Simulation summary

formula & symmetry & system & measured & functional & remark & result \\
\hline
La₃Y₃IrGa₂ intermetallic & P6̄2m & (101̄0)-oriented surface & - & DFT-PBEsol & - & workfunction 2.67 eV \\
ThCoGa intermetallic & C2/m & (100)-oriented surface, no spin & - & DFT-r2SCAN & - & workfunction 3.52 eV \\
Be3Al2Si6O18 & P6/mcc & - & volume 11.64 Å³/atom (diffraction) & DFT-r2SCAN & - & mean atomic volume 11.7 Å3/atom \\
vanadium dioxyfluoride & P2₁/c & - & - & r2SCAN+U+rVV10 & - & E_f -2.46 eV atom⁻¹ \\
L21 MnCo₂Ge & - & (110)-oriented surface & - & PET-MAD, on structures that it relaxed and DFT didn't & on (110), with the saddle 0.60 eV below the gas & dissociative adsorption barrier of gas-phase N₂ (MLIP, on MLIP-relaxed structures) 0.00 eV \\
rhenium triboride & P3̄m1 & - & - & DFT-r2SCAN & - & mean atomic volume 8.4 Å3/atom \\
nickel gallium germanide (NiGaGe) & F4̄3m & - & - & DFT-r2SCAN & - & B0 121 GPa \\
ThY₂SiON₄ & I4/mcm & - & - & DFT-HSE06 & - & calculated energy band gap 3.04 eV \\
indium gallium bismuth oxide (In₃₄GaBi₃₃O) & P1 & (001)-oriented surface & - & RPBE & - & H adsorption energy (RPBE) 0.04 eV; ΔE_OH* (RPBE) -0.36 eV; H adsorption energy minus OH adsorption energy (RPBE) 0.40 eV \\
HfThCu₇Ba₁₆Te₇O₄₈ & Amm2 & - & - & r2SCAN+U & the magnetic order is undecided & net spin moment 0.04 μB/atom \\
Ca₂Y₃Ni₁₀Al₂ intermetallic & Imm2 & He interstitial & - & DFT-r2SCAN & in a cell of 17 atoms & Eb of one added He atom -0.88 eV; partial atomic volume of a single added He atom 3.1 Å^3 \\
TaNb₂O₁₂P₂F & P2₁/c & - & - & r2SCAN+rVV10 & - & density 4.13 g cm⁻³; energy relative to competing phases 26 meV atom⁻¹; cohesive energy (E_coh) 6.39 eV atom⁻¹ \\
wurtzite AlN & P63mc & - & volume 10.43 Å³/atom (diffraction) & DFT-HSE06 & - & mean atomic volume 10.4 Å3/atom \\
AlZnSbTe & Pmn2₁ & - & - & r2SCAN+rVV10 & - & B0 54 GPa \\
Tl₂Ba₅Mn₅S₁₂O₄₈ & P1 & - & - & r2SCAN+U & - & rigidity modulus 26 GPa; elastic modulus (E) 62 GPa \\
Sm₄H₄O₂₁Se₄ & P1 & - & - & DFT-HSE06 & 4f levels left out & calculated Eg (direct) 4.54 eV; calculated band gap with SOC 4.46 eV \\
VCrFeCo₃ intermetallic & P3m1 & - & - & DFT-r2SCAN & - & E_f -0.06 eV atom⁻¹ \\
strontium gold zirconium oxide (Sr₁₆AuZr₇O₃₂) & P1̄ & - & - & r2SCAN0 & - & energy relative to competing phases 44 meV atom⁻¹ \\
TaSn₈Cr₇YAs₇O₄₈ & Cmm2 & - & - & r2SCAN+U & - & B0 216 GPa \\
RbBa11Th4Au24Zn8 & P6/mmm & - & - & DFT-r2SCAN & - & E_surf for the lowest-energy termination of the most easily formed face 0.22 J m-2; electron work function for the energetically most favorable surface orientation and termination 1.95 eV \\
calcium phosphide & R3̄c & - & - & DFT-r2SCAN & - & net spin moment 0.00 μB/atom \\
Mn₂EuAsN & Cmcm & (112)-oriented surface & - & DFT-r2SCAN & - & ΔE_ads of undissociated NH₃ at the r²SCAN level -0.58 eV \\
Ca4Cr3VO16 & C222 & - & - & r2SCAN+U & - & density 3.13 g cm⁻³; energy relative to competing phases 57 meV atom⁻¹; total DOS at the Fermi energy 0.10 per eV per atom \\
mercury titanium bromide (Hg₃Ti₅Br₁₀) & P3m1 & - & - & rev-vdW-DF2 & - & mean atomic volume 23.9 Å3/atom \\
CdBeSe2 & I-42d & - & - & DFT-HSE06 & - & calculated Eg (direct) 2.81 eV \\
Zr₄RhIn intermetallic & P4/mmm & - & - & DFT-r2SCAN & - & net spin moment 0.00 μB/atom \\
NaZr4C2O4 & P2/m & (001) surface, slab: large & - & RPBE & - & H adsorption energy (RPBE) 0.77 eV \\
zirconium tantalum molybdenum carbide (Zr₃TaMo₄C₈) & P6₃/mmc & H interstitial & - & DFT-r2SCAN & - & Eb of one added H atom -1.84 eV; partial atomic volume of a single added H atom 2.5 Å^3; change in total magnetization of the cell upon insertion of one H atom 0.00 μ_B \\
ZnLuAsO & R3̄m & H interstitial & - & the study of a defect (r2SCAN, against HSE06's band edges) & - & energy of formation of the defect with the Fermi energy at the gap centre, in the growth limit that favours it 0.51 eV \\
silver zinc gallium telluride (AgZn₂GaTe₄) & I4̄2m & - & - & DFT-HSE06 & - & calculated Eg (direct) 1.66 eV \\
CuSi2O5 & Pnma & - & - & r2SCAN+U+rVV10 & - & calculated energy band gap 2.56 eV \\
barium bismuth vanadium oxide (Ba₇Bi₂V₆O₂₅) & P1 & element: O, temperature: 1200, vacancies: 2 & - & PET-MAD corrected by r2SCAN, by classical dynamics & - & log₁₀ D*(O) (value or upper bound, 1200 K, 2% O vacancies, MD with a DFT-corrected MLIP) -6.42 cm²/s; log O-ion conductivity (or upper bound) at 1200 K with 2% O vacancies -0.86 log₁₀ of S/cm; Arrhenius barrier E_act for O diffusion at a vacancy fraction of 2% on O sites, by MD with a DFT-corrected force field 0.56 eV \\